marrite (AgPbAsS3) was studied in r²SCAN, where its lattice parameter a equals 6.046 Å, its unit cell dimension b equals 12.68 Å, its unit-cell edge length c equals 7.413 Å and its conventional unit-cell parameter β equals 90.13 degrees. Measurements on it find a = 5.985 Å (back-reflection Weissenberg XRD, on the paper's own axes).

HfNi2Si2 (I4/mmm, no. 139) was studied in r²SCAN, where its lattice parameter a equals 3.724 Å and its unit-cell edge length c equals 9.620 Å.

L12 Ni3Ge (Pm-3m, no. 221) was studied in r²SCAN, where its lattice parameter a equals 3.533 Å, its ρ equals 9.368 g/cm3, its average distance from each atom to its closest neighbor equals 2.498 Å and its mean Ge–neighbor distance (12 nearest neighbors) equals 2.498 Å. Measurements on Ni3Ge (Pm-3m) find a = 3.57 Å (ordered Cu3Au type).

Within r²SCAN, SnGeO4 (Pmmm) is found to have a lattice parameter a of 3.043 Å, a unit cell dimension b of 6.492 Å and a unit-cell edge length c of 6.537 Å.

A (001) film of MgRuO4 (about 10 Å thick (on the ordered crystal's own axes)) was studied in GGA-PBEsol, where its lattice parameter a equals 4.521 Å, its unit cell dimension b equals 5.607 Å, its average distance from each atom to its closest neighbor equals 1.850 Å and its thickness excluding van der Waals radii equals 9.293 Å.

Within GGA-PBEsol, Co4Pt4Ni (I4/mmm, no. 139) is found to have a lattice parameter a of 7.925 Å, a unit-cell edge length c of 3.636 Å, a ρ of 15.63 g/cm3, an average distance from each atom to its closest neighbor of 2.521 Å and a shortest interatomic distance of 2.415 Å.

fcc gold was studied in GGA-PBEsol, where its lattice parameter a equals 4.082 Å, its ρ equals 19.24 g/cm3, its average distance from each atom to its closest neighbor equals 2.886 Å and its shortest interatomic distance equals 2.886 Å. When it is measured, a = 4.08 Å (fcc) and the density is 19.3 g/cm³ (native gold).

Within GGA-PBEsol, the point defect Si_Ge (next to 4 Ge and 4 Sn) in Sn3Ge2 (Cm, no. 8) (25% Si-doped) is found to have a lattice parameter a of 10.93 Å, a unit cell dimension b of 5.242 Å, a unit-cell edge length c of 8.437 Å, an average of the 8 shortest interatomic distances from the doping site of 2.900 Å and a relative change in mean atomic volume of -1.254 %.

The point defect Mg_Ag in AgCu8 (I4/mmm, no. 139) (1-in-5 replacement) was studied in r²SCAN, where its lattice parameter a equals 2.606 Å, its unit-cell edge length c equals 32.08 Å, its average of the 12 shortest interatomic distances from the doping site equals 2.694 Å and its relative change in mean atomic volume equals -0.170 %.

Within r²SCAN, Lu4PtCd (F-43m, no. 216) is found to have a lattice parameter a of 13.34 Å. When it is measured, a = 13.34 Å (Guinier powder X-ray diffraction).

Mg2Cu3Ge (R-3m, no. 166) was studied in r²SCAN, where its lattice parameter a equals 5.012 Å and its unit-cell edge length c equals 12.00 Å.

Within r²SCAN, SrCa4Au2 (P2_1/m, no. 11) is found to have a lattice parameter a of 8.183 Å, a unit cell dimension b of 6.773 Å, a unit-cell edge length c of 8.954 Å, a ρ of 4.654 g/cm3, an average distance from each atom to its closest neighbor of 3.073 Å and a conventional unit-cell parameter β of 112.6 degrees.

Within r²SCAN, Ta2NiSi2 (C2/m, no. 12) is found to have a lattice parameter a of 9.484 Å, a unit cell dimension b of 3.685 Å, a unit-cell edge length c of 9.071 Å, a ρ of 11.31 g/cm3, an average distance from each atom to its closest neighbor of 2.375 Å and a conventional unit-cell parameter β of 118.0 degrees.

The point defect Hf_Mn in Heusler Co2MnGa (25% Hf-doped) was studied in r²SCAN, where its lattice parameter a equals 5.762 Å, its average of the 8 shortest interatomic distances from the doping site equals 2.554 Å and its relative change in mean atomic volume equals 4.589 %.

Within r²SCAN, the point defect I_Te (site 1 of 2) in Ag2In2SeTe3 (C2, no. 5) (1-in-12 replacement) is found to have a lattice parameter a of 14.16 Å, a unit cell dimension b of 6.465 Å, a unit-cell edge length c of 6.444 Å, an average of the 4 shortest interatomic distances from the doping site of 3.064 Å and a relative change in mean atomic volume of 1.688 %.

Within r²SCAN, rock-salt HgTe (Fm-3m) is found to have a lattice parameter a of 6.096 Å, a ρ of 9.624 g/cm3, an average distance from each atom to its closest neighbor of 3.048 Å and a mean Hg–neighbor distance (6 nearest neighbors) of 3.048 Å. In experiments on HgTe (zincblende, F-43m), the density is 8.12 g/cm³ (300 K).

The point defect Ra_Cs in CsZn4As3 (P4/mmm, no. 123) (1-in-4 replacement) was studied in r²SCAN, where its lattice parameter a equals 4.235 Å, its unit-cell edge length c equals 10.20 Å, its average of the 20 shortest interatomic distances from the doping site equals 3.985 Å and its relative change in mean atomic volume equals -1.796 %.

Within r²SCAN, the point defect Cd_Ag in AgCuZnGeTe4 (I-4, no. 82) (12.5% Cd-doped) is found to have a lattice parameter a of 6.150 Å, a unit-cell edge length c of 12.29 Å, an average of the 4 shortest interatomic distances from the doping site of 2.811 Å and a relative change in mean atomic volume of 0.702 %.

Within r²SCAN, the point defect Te_Bi (site 1 of 2) in NaScBi2O6 (R3, no. 146) (7.14% Te-doped) is found to have a lattice parameter a of 5.596 Å, a unit-cell edge length c of 15.54 Å, an average of the 6 shortest interatomic distances from the doping site of 1.949 Å and a relative change in mean atomic volume of 0.080 %.

The point defect Lu_Ba (9-fold site) in Ba5V5O14 (P-3m1, no. 164) (1-in-5 replacement) was studied in r²SCAN (remark: doubtful), where its lattice parameter a equals 5.721 Å, its unit-cell edge length c equals 12.01 Å, its average of the 9 shortest interatomic distances from the doping site equals 2.729 Å and its relative change in mean atomic volume equals -1.935 %.

The point defect Fe_V (site 2 of 3) in NbV3O8 (Cm, no. 8) (16.7% Fe-doped) was studied in r²SCAN, where its lattice parameter a equals 12.20 Å, its unit cell dimension b equals 3.749 Å, its unit-cell edge length c equals 6.606 Å, its average of the 6 shortest interatomic distances from the doping site equals 2.022 Å and its relative change in mean atomic volume equals 0.382 %.

Within r²SCAN, Ge substituting for Si (site 2 of 3) in Y2RuIr3Si4 (P-4m2) (1 in 16) is found to have a lattice parameter a of 4.165 Å, a unit-cell edge length c of 9.601 Å, an average of the 4 shortest interatomic distances from the doping site of 2.456 Å and a relative change in mean atomic volume of 0.392 %.

Within r²SCAN, Cu4AgPd2In3Sn2 (Cm, no. 8) is found to have a lattice parameter a of 7.553 Å, a unit cell dimension b of 4.385 Å, a unit-cell edge length c of 14.09 Å, a ρ of 8.362 g/cm3, an average distance from each atom to its closest neighbor of 2.565 Å and a mean Ag–neighbor distance (10 nearest neighbors) of 2.874 Å.

Within r²SCAN, B substituting for C in Ti3TaC (C2/m) (1 in 6) is found to have a lattice parameter a of 9.688 Å, a unit cell dimension b of 4.271 Å, a unit-cell edge length c of 8.159 Å, an average of the 6 shortest interatomic distances from the doping site of 2.172 Å and a relative change in mean atomic volume of 0.677 %.